First-principles data

HSE06 run on In1 Pd5 Zr4 in P4/mmm finished: computed band gap = 0.00 eV
vdW-DF3-opt2 run on A15 Cr3Rh finished: density of states within about 0.2 eV of the Fermi level = 1.625 states/eV per atom
PBEsol run on Bi1 O3 Sc1 in Cc, under an applied pressure of 5 GPa finished: computed band gap = 2.52 eV
optB88-vdW run on F2 Pt1 S2 in C2/m, under an applied pressure of 4.5 GPa finished: density of states within about 0.2 eV of the Fermi level = 0.471 states/eV per atom
LDA run on Ag3 Cu2 Pd2 in Cm finished: density of states within about 0.2 eV of the Fermi level = 0.295 states/eV per atom
LC-ωPBE run on Be1 Cd3 S2 Te2 in Pm, under biaxial strain of -0.75% in the (001) plane finished: computed band gap = 6.10 eV
r2SCAN run on ordered Ge1.5Si0.5C in Cm, under an applied pressure of 5 GPa finished: longest distance from Si to its first shell of neighbours = 1.897 Å, change in volume = -3.562 %
MACE-MPA-0 (machine-learned potential) run on Cu1 Ge1 La1 in P-6m2, under biaxial strain of -0.75% in the (0001) plane finished: volume = 22.4 Å³/atom
r²SCAN+rVV10 run on tetragonal TiRh, under biaxial strain of -2% in the (001) plane finished: density of states within about 0.2 eV of the Fermi level = 1.086 states/eV per atom, mean Fermi velocity = 3.985 10⁵ m/s, mean in-plane stress, positive in tension = -6.193 GPa
PET-OMAD-S (machine-learned potential) run on Ag2 Ga1 La4 Zn1 in R-3m, R-3m chemical order, 50% hetero-pairs finished: formation energy = -0.43 eV/atom
PBEsol run on Fe1 Ni2 Ta1 in P4/mmm finished: density of states within about 0.2 eV of the Fermi level = 0.886 states/eV per atom, mean Fermi velocity = 1.869 10⁵ m/s, spin polarisation near the Fermi level = -73.71 %, largest spin moment on one atom = 0.848 μB, energy relative to the Amm2 structure = 1.05 meV/atom
HSE06 run on As1 Bi1 Hg3 Na2 Rb1 in P3m1 finished: density of states within about 0.2 eV of the Fermi level = 0.270 states/eV per atom
PBEsol run on Mg1 Ni7 in Fm-3m, (001) in-plane biaxial strain of +1%, no out-of-plane cell relaxation finished: mean distance to the nearest neighbour = 2.501 Å, shortest distance from Ni to its first shell of neighbours = 2.501 Å, longest distance from Ni to its first shell of neighbours = 2.513 Å
HSE06 run on CuNCO in Cm, +3.6% uniaxial strain along [010], other dimensions held finished: mean electron effective mass = 1.29 m_e
BEEF-vdW run on Hf2 N1 Pd1 in Cmcm finished: volume = 15.2 Å³/atom
HSE06 run on ordered Mg0.25Hg0.5Zn0.25Te in R3m, R3m chemical order, 40% hetero-pairs finished: lattice constant a = 4.553 Å, lattice constant c = 44.53 Å, density = 6.239 g/cm³, mean distance to the nearest neighbour = 2.759 Å
PBEsol run on ordered In0.25Al0.75Sb0.75As0.25 in P3m1, under biaxial strain of -1% in the (11-20) plane finished: volume = 28.5 Å³/atom
PBEsol run on Mg3SSe2 in P3m1 finished: mean electron effective mass = 0.21 m_e
GFN1-xTB (tight binding) run on As6 Ga4 In3 Sb1 in Cm, under biaxial strain of +2% in the (001) plane finished: energy relative to the unstrained cell = 6.113 meV/atom, mean in-plane stress, positive in tension = 1.942 GPa
PBEsol run on GdNbO4 in I41/a, +2.4% biaxial strain in the (001) plane, other dimensions held finished: net magnetic moment = 1.17 μB/atom
PBEsol run on Co1 W8 in I4/mmm (remark: doubtful: two programs disagree under PBEsol) finished: net magnetic moment = 0.21 μB/atom
PBEsol run on Fe2 Ir1 Rh1 Zr4 in P4/mmm finished: volume = 16.5 Å³/atom
HSE06 run on Pd2 Pt1 Yb1 in P4/mmm, (001) in-plane biaxial strain of +1.6%, no out-of-plane cell relaxation (remark: doubtful: the average over energy may be far from the value at the Fermi level itself, and can even change the other way) finished: density of states within about 0.2 eV of the Fermi level = 1.136 states/eV per atom
PET-MAD-S 1.6 (machine-learned potential) run on Cd1 Cu2 Sb2 Sr1 in P-3m1 (remark: without LO-TO splitting) finished: highest zone-center phonon frequency = 149 cm-1
PBEsol run on SrCa2Ga4 in Immm finished: density of states within about 0.2 eV of the Fermi level = 0.611 states/eV per atom
PBEsol run on Cs2 Na1 O4 Sb1 in I-4, under an applied pressure of 2 GPa finished: volume = 20.2 Å³/atom
PET-OMAD-S (machine-learned potential) run on Al1 Cu2 Y1 in Fm-3m finished: bulk modulus = 95 GPa
HSE06 run on Fe1 Ir1 Mn4 Ta2 in Pm (remark: not the ground state) finished: density of states within about 0.2 eV of the Fermi level = 0.413 states/eV per atom, spin polarisation near the Fermi level = -27.63 %, largest spin moment on one atom = 3.620 μB
HSE06 run on C2 Ni1 O6 Pb1 in R-3m, under an applied pressure of 7.5 GPa finished: change in volume = -7.110 %
r2SCAN run on Ni3P in P6322 finished: volume = 12.1 Å³/atom; vs experimental value: Ni3P (I-4): volume = 10.98 Å³/atom (diffraction)
vdW-DF2 run on Cr1 Fe1 O6 Sr4 in C2/m, uniaxial strain ∥ [001]: -0.8% finished: largest spin moment on one atom = 3.245 μB
PBEsol run on Ru12Al2In in I4/m finished: volume = 13.9 Å³/atom